Calculated properties

r2SCAN gives Li₁₀Zn₂O₇ (space group I-4m2, tetragonal) a mean atomic volume of 8.8 Å3/atom.
HSE06 gives cubic Li₃Sb a calculated lowest direct bandgap of 3.03 eV. Measurements on Li3Sb (Fm-3m) find a smallest direct gap of 3.1 eV (film, optical).
r²SCAN+rVV10 gives ordered GdGa₀.₅Al₀.₅O₃ (space group R-3, rhombohedral) a calculated density of 7.93 g/cm³, a ΔE vs. competing phases of 30 meV/atom and a cohesive energy (E_coh) of 6.56 eV atom⁻¹.
r2SCAN gives Ca₃Lu₄O₉ (space group C2/m, monoclinic) a calculated density of 7.45 g/cm³ and a cohesive energy (E_coh) of 6.65 eV atom⁻¹.